compound & space group & theory & cell volume per atom [Å³/atom] & observed \\
\hline
Ge3SiTiW & C2, no. 5 & r2SCAN & 15.1 & - \\
CN4Ti2 & P-3m1, no. 164 & PBEsol & 10.3 & - \\
CaGa2Zn & R-3m, no. 166 & r2SCAN & 20.9 & - \\
C15 TaV2 & Fd-3m, no. 227 & TPSS & 14.8 & volume 15.29 Å³/atom (diffraction) \\
GePt3Si2TiZr2 & Imm2, no. 44 & r2SCAN & 18.5 & - \\
Ag2PSbSr2 & Amm2, no. 38 & HSE06 & 26.2 & - \\
Al4As4InP & R3m, no. 160 & r2SCAN & 23.4 & - \\
Ag2C3CuN3Se3 & Cm, no. 8 & PBEsol & 22.5 & - \\